Q: What does PET-OMat-S (machine-learned potential) give for MgZrCd (space group P4/nmm, No. 129)?
A: The C$_{44}$ is 49.11 GPa, the ν$_H$ is 0.304, the aggregate compressional wave velocity V$_P$ is 4.033 km/s, the transverse wave speed c$_T$ in a polycrystalline solid is 2.140 km/s and the Θ$_D$ (elastic) is 253.9 K.

Q: What does PET-OMAD-S (machine-learned potential) give for Au$_3$B$_2$ (space group R$\bar{3}$c, No. 167)?
A: The average volume per atom is 13 A^3/atom.

Task: estimate the DFT-HSE06 result for wurtzite-stannite Cu$_2$CdSiS$_4$ (under 10 GPa).
Answer: calculated band gap E$_g$ 2.7 eV
In the lab, Cu2CdSiS4 (wurtz-stannite, Pmn21) at ambient pressure shows a band gap of 2.45 eV (300 K, indirect).

Task: estimate the PET-MAD-S 1.6 (machine-learned potential) result for GaAg3 (space group Pm-3m).
Answer: average volume per atom 17 A^3/atom

Q: What does rVV10 give for AuCOBr (space group Pmmn) (remark: without LO-TO splitting)?
A: The top zone-centre optical mode is 2091 cm⁻¹.

Task: estimate the DFT (LDA) result for Nb$_6$Pt$_3$CuNi$_2$ (space group C2/m, No. 12).
Answer: D(E) averaged from about 0.4 eV below to about 0.4 eV above E$_F$ 0.713 states/eV per atom

Q: What does DFT (LDA) give for BaCa$_2$O$_3$ (space group Immm, No. 71)?
A: The average volume per atom is 15 A^3/atom.

Q: What does PET-OMat-S (machine-learned potential) give for YAlIn$_2$N$_4$ (space group P$\bar{4}$2m, No. 111)?
A: The bulk modulus B is 129 GPa.

Q: What does DFT-HSE06 give for IrPt2Cu (space group Pmmm)?
A: The average volume per atom is 14 A^3/atom.

Task: estimate the DFT-PBEsol result for Rb$_2$K$_3$AuO$_2$Te (space group Pmm2, No. 25).
Answer: static ε$_r$ 8

Task: estimate the PET-OMat-S (machine-learned potential) result for ScLaNi$_4$ (space group F$\bar{4}$3m, No. 216).
Answer: ΔE$_f$ -0.4 eV atom⁻¹

Q: What does DFT-PBEsol give for wurtz-stannite CZSiS (+1.5% [001] uniaxial strain)?
A: The static ε$_r$ is 10.

Task: estimate the HISS+SOC result for RbKAs$_2$F$_8$ (space group C2, No. 5).
Answer: calculated band gap E$_g$ 7.0 eV

Q: What does BEEF-vdW give for ZnSi (space group R$\bar{3}$m, No. 166) (remark: doubtful)?
A: The average v$_F$ is 10.74 10⁵ m/s.

Q: What does DFT (LDA) give for YScF$_6$ (space group Fm$\bar{3}$m, No. 225) (remark: without LO-TO splitting)?
A: The top zone-centre optical mode is 637 cm⁻¹.

Q: What does DFT-PBEsol give for AgZn$_2$AlS$_3$O (space group Cm, No. 8) (remark: doubtful)?
A: The harmonic mean of the directional hole effective masses is 0.891 mₑ.

Q: What does DFT-PBEsol give for zabuyelite (dilithium carbonate) (space group C2/c, No. 15) (remark: without LO-TO splitting)?
A: The top zone-centre optical mode is 1475 cm⁻¹.
As measured, it has a highest zone-centre phonon of 1468 cm⁻¹ (powder, ATR infrared spectroscopy).

Task: estimate the vdW-DF2 result for Mg5VO6 (space group C2/m) (remark: doubtful).
Answer: harmonic mean of the directional hole effective masses 6.203 mₑ

Task: estimate the r2SCAN+D3(BJ) result for AlB$_2$N$_3$ (space group P$\bar{4}$m2, No. 115) ((001) plane strained biaxially by +0.5%).
Answer: elastic strain energy 0.617 meV atom⁻¹ and mean in-plane normal stress in the tension-positive convention 3.237 GPa

Task: estimate the DFT-PBEsol result for NbTaW$_2$Si$_2$ (space group Fmm2, No. 42).
Answer: average volume per atom 15 A^3/atom

Q: What does DFT-PBEsol give for alpha-titanium (space group P6$_3$/mmc, No. 194)?
A: The basal-plane resistivity due to electron-phonon scattering at 300 K is 51.95 micro-ohm cm, the 300 K lattice-scattering resistivity along c is 49.80 micro-ohm cm, the EPC constant λ is 0.634 and the electron mean free path at 300 K is 2.541 nm.
When it is measured, the resistivity is 45.35 μΩ cm (single crystal, in the basal plane, 273 K), the resistivity is 48 μΩ cm (single crystal, along c, 273 K) and the electron–phonon coupling constant is 0.38 (hcp).

Q: What does DFT-r2SCAN give for Ga (elemental gallium) (space group R$\bar{3}$m, No. 166) (under 3 GPa)?
A: The lowest ω$_{opt}$(Γ) (< 0 if imaginary) is 43.10 cm⁻¹.

Task: estimate the r2SCAN+SOC result for In$_2$S (diindium sulfide) (space group R$\bar{3}$m, No. 166).
Answer: calculated band gap E$_g$ 0.0 eV

Q: What does DFT-r2SCAN give for Sn$_2$Ge$_5$C (space group Cmm2, No. 35) ((100) plane strained biaxially by -0.8%) (remark: without LO-TO splitting)?
A: The top zone-centre optical mode is 505 cm⁻¹.